CaMn₃O(PO₄)₃ (space group #11)
functional: r2SCAN+U
bulk over shear modulus: 1.94
longitudinal sound speed: 6.42 km/s
transverse sound speed: 3.55 km/s
mean sound speed: 3.95 km/s
Debye temperature: 520 K
minimum lattice thermal conductivity: 1.5 W/(m K)

PbTaS₂ (space group #194)
functional: r²SCAN
remark: metallic, and in good metals electrons carry most of the heat
bulk over shear modulus: 2.75
longitudinal sound speed: 3.67 km/s
transverse sound speed: 1.82 km/s
mean sound speed: 2.04 km/s
Debye temperature: 217 K
minimum lattice thermal conductivity: 0.52 W/(m K)
measured: Debye temperature 120 K (single crystal, calorimetric, low-temperature heat capacity)

ordered CaSe₀.₇₅S₀.₂₅ (space group #123)
functional: r2SCAN+rVV10
bulk over shear modulus: 1.44
longitudinal sound speed: 5.50 km/s
transverse sound speed: 3.30 km/s
mean sound speed: 3.65 km/s
Debye temperature: 372 K
minimum lattice thermal conductivity: 0.79 W/(m K)

CoPt₄ (space group #166)
functional: r²SCAN
remark: metallic, and in good metals electrons carry most of the heat
bulk over shear modulus: 3.31
longitudinal sound speed: 4.31 km/s
transverse sound speed: 2.00 km/s
mean sound speed: 2.25 km/s
Debye temperature: 275 K
minimum lattice thermal conductivity: 0.77 W/(m K)

Sr₆Sb₃O₂ (space group #139)
functional: r2SCAN+rVV10
remark: metallic, and in good metals electrons carry most of the heat
bulk over shear modulus: 2.17
longitudinal sound speed: 3.93 km/s
transverse sound speed: 2.10 km/s
mean sound speed: 2.35 km/s
Debye temperature: 225 K
minimum lattice thermal conductivity: 0.47 W/(m K)

ScCu₅Ga₂ (space group #123)
functional: r²SCAN
remark: metallic, and in good metals electrons carry most of the heat
bulk over shear modulus: 2.62
longitudinal sound speed: 4.95 km/s
transverse sound speed: 2.49 km/s
mean sound speed: 2.79 km/s
Debye temperature: 349 K
minimum lattice thermal conductivity: 0.98 W/(m K)

CaPd₂PtB (space group #99)
functional: r²SCAN
remark: metallic, and in good metals electrons carry most of the heat
bulk over shear modulus: 4.13
longitudinal sound speed: 4.40 km/s
transverse sound speed: 1.88 km/s
mean sound speed: 2.13 km/s
Debye temperature: 253 K
minimum lattice thermal conductivity: 0.73 W/(m K)

Ta₅CrMn₄ (space group #123)
functional: r²SCAN
remark: metallic, and in good metals electrons carry most of the heat
bulk over shear modulus: 2.01
longitudinal sound speed: 5.42 km/s
transverse sound speed: 2.97 km/s
mean sound speed: 3.31 km/s
Debye temperature: 406 K
minimum lattice thermal conductivity: 1.1 W/(m K)